Calculated properties

compound	space group	case	experiment	functional	remark	result
tetragonal Fe2NiPt9	P4/mmm	-	-	r2SCAN + SOC	-	m_orb(Fe) for M ∥ c 0.085 Bohr magnetons; m_orb(Ni) for M ∥ c 0.053 Bohr magnetons; orbital magnetic moment of iron with spins along the a axis 0.075 Bohr magnetons; orbital magnetic moment of nickel with spins along the a axis 0.021 Bohr magnetons
hexagonal Ca2AuZn2P3	P63/mmc	Mössbauer hyperfine parameters of 197Au	-	r2SCAN	-	gold quadrupole splitting Δ 6.31 mm/s; electric field gradient Vzz at Au 59.5 ×10²¹ V/m²; quadrupole asymmetry parameter for gold 0.00
Ba5Hf4S13	I4/mmm	holes	-	r2SCAN + SOC	The undoped crystal's own electrons and holes change the coefficient by 10 μV/K or more up to 10¹⁹ per cm³ at 900 K, and the second set's often at heavier doping and lower temperature too. Those values hang on the gap, and on giving electrons and holes the same relaxation time. r2SCAN usually makes a gap too narrow. HSE06 gives these bands a gap of 1.37 eV	S at carrier concentration 1e+18 cm⁻³ and T = 900 K 3 μV/K
Al2TiO5(010) on top of cubic C(110)	-	-	-	r2SCAN+rVV10	-	work per unit area to separate the interface into two free surfaces 1.84 J m⁻²; dipole potential step across the interface -0.10 eV
NaCl-type lithium iodide	-	-	-	B3LYP	-	maximum phonon frequency at Γ with the non-analytical term correction 256 cm⁻¹; ωLO(Γ) 256 cm⁻¹
trigonal Tl3AgMn2Cl9	P-3m1	-	-	r2SCAN	-	quadratic spin-wave dispersion coefficient 342 meV Å²; exchange stiffness A 3.3 pJ/m
beta-selenium(IV) oxide	-	-	-	r2SCAN+rVV10 and r2SCAN	-	e⁻ polaron eff. mass 2.1 mₑ
tetragonal NiPt	I4/mmm	-	-	r2SCAN	-	CIELAB chroma 4
orthorhombic Cs3Cu2I5	Pnma	at the r2SCAN+rVV10 geometry	optical gap = 4.25 eV (as the lowest-energy peak, at 10 K, by photoluminescence excitation spectroscopy, on a single crystal)	G0W0 from r2SCAN, plus r2SCAN's shift by spin-orbit coupling	-	calculated energy band gap 4.5 eV
double perovskite La2MgGeO6	-	electron transport	-	HSE06 + SOC	-	S at carrier concentration 1e+18 cm⁻³ and T = 600 K -658 μV/K; S at carrier concentration 1e+19 cm⁻³ and T = 600 K -460 μV/K; S at carrier concentration 1e+20 cm⁻³ and T = 600 K -264 μV/K; S at carrier concentration 1e+21 cm⁻³ and T = 600 K -91 μV/K
NiIr2InB	P4/mmm	-	-	r2SCAN	-	electric field gradient Vzz at Ir -20.4 ×10²¹ V/m²; quadrupole asymmetry parameter for iridium 0.26
monoclinic Cs8Br4Cl3	C2/m	-	-	r2SCAN+rVV10	-	conduction-band effective mass 0.94 mₑ
cubic In8As7P	F-43m	V_In, Wyck. 16e, frac. coords [0.13, 0.13, 0.13]	-	HSE06	-	E(+3/+1) - E_VBM 0.26 eV; E_CBM - E(+3/+1) 0.27 eV
glassy Se54Sb27S10In9	-	-	-	r2SCAN with HSE06's shift	-	calculated optical gap E_opt from Tauc extrapolation 1.626 eV; n(1550 nm) 2.953
bilayer with PtSe2 on top of BiTeI	-	-	-	r2SCAN+rVV10 with HSE06 band edges	-	conduction band step from BiTeI to PtSe2 1.231 eV
Mg6ZnVO8	P4/mmm	-	-	r2SCAN + SOC	-	magnetic anisotropy constant K 0.010 MJ/m³; magnetic anisotropy energy (MAE) 0.0095 meV per magnetic atom
trigonal MgZn4Te5	P3m1	electron transport	-	r2SCAN + SOC	-	highest power factor normalised by the relaxation time at 300 K with a Seebeck coefficient of magnitude no less than 100 microvolts per K 1.9 ×10¹⁰ W/(m K² s); highest power factor normalised by the relaxation time at 600 K with a Seebeck coefficient of magnitude no less than 100 microvolts per K 11 ×10¹⁰ W/(m K² s)
tetragonal SrFeGaP	P4/nmm	-	-	r2SCAN + SOC	-	orbital moment μL of Fe with magnetisation parallel to [1 −1 0] 0.058 Bohr magnetons; m_orb(Fe) for M ∥ c 0.051 Bohr magnetons
tetragonal Ca2TaIr4Ge3	P-4m2	-	-	r2SCAN	-	electric field gradient Vzz at Ta -1.25 ×10²¹ V/m²
MnPtAu2	P4/mmm	-	-	r2SCAN	-	electric field gradient Vzz at Pt -6.27 ×10²¹ V/m²; quadrupole asymmetry parameter for platinum 0.20
tetragonal PZT 50/50	I4mm	electron transport	-	HSE06 + SOC	-	S at carrier concentration 1e+18 cm⁻³ and T = 300 K -362 μV/K; S at carrier concentration 1e+19 cm⁻³ and T = 300 K -174 μV/K; S at carrier concentration 1e+20 cm⁻³ and T = 300 K -51 μV/K; S at carrier concentration 1e+21 cm⁻³ and T = 300 K -45 μV/K
Rb6Au2I3Cl	C2/m	-	-	r2SCAN+rVV10	-	electric field gradient Vzz at Au -2.38 ×10²¹ V/m²; quadrupole asymmetry parameter for gold 0.05; absolute value of the nuclear quadrupole coupling constant of gold 31.4 MHz; max. NQR freq. (Au) 15.7 MHz
bilayer with MoSeS on top of Bi2Se3	-	-	-	r2SCAN+rVV10	-	interlayer dipole step 0.008 eV
Rb2TcS3	C2/m	-	-	r2SCAN+rVV10	-	conduction-band effective mass at 9° from [101] 0.69 mₑ; conduction-band effective mass at 12° from [10−1] 5.7 mₑ; electron effective mass along [010] 7.3 mₑ